Formula & Symmetry & Case & Functional & Theoretical band gap [eV] & lab value \\
\hline
H2O & P42nm, No. 102 & +2.4% [001] uniaxial strain & GLLB-SC & 9.77 & unstrained H2O (ice, P63/mmc): optical gap 7.4 eV (ultraviolet absorption edge) \\
ilmenite-type MnGeO3 & R-3 & at 15 GPa & DFT-HSE06 & 3.84 & - \\
AlInN2 & R3m, No. 160 & - & PBE0@PBE & 2.63 & Al0.5In0.5N (alloy, wurtzite, P63mc): optical gap 2.56 eV (film, sputtered on sapphire, degenerate n-type 10^20-10^21 cm-3, Burstein-Moss shifted) \\
rock-salt RbI & Fm-3m & - & RPBE & 3.88 & optical gap 5.7 eV (lowest absorption peak) \\
C4TaZr3 & P-6m2, No. 187 & - & rSCAN & 0.00 & - \\
HfO9Sr3Zr2 & P4/mmm, No. 123 & - & DFT-r2SCAN & 3.95 & - \\
Br7FTaY & P1, No. 1 & - & optB88-vdW & 1.43 & - \\
cubic HfO2 & Fm-3m & - & RPBE & 3.87 & HfO2 (phase not stated): band gap 6.0 eV \\